Al$_5$P$_4$As (Imm2), -3% uniaxial strain along [100] by WC => volume 20.9 Å^3/atom
RbI$_3$ (I4/mmm) by DFT (LDA) (remark: doubtful: it relaxed to a cell whose proportions differ from the given one's by over 8%) => volume 38.0 Å^3/atom
Au$_2$Ta$_2$P$_3$Cl$_3$ (Amm2) by WC => volume 18.5 Å^3/atom
19H-SiC (P3m1) by DFT-PBEsol => volume 10.3 Å^3/atom; vs measured: volume = 10.34 Å³/atom (diffraction)